HSE06+D3 run on SiSbTe3 (space group R-3), sheet, 4 layers finished: calculated direct band gap = 1.202 eV; vs experimental value: bulk SiSbTe3 (R-3): band gap = 0.6 eV (powder, optical absorption edge)
HISS run on ordered In₀.₂Ga₀.₈P₀.₈Sb₀.₂ (space group Imm2, No. 44), (100) face, 4.0 Å film finished: calculated direct band gap = 2.488 eV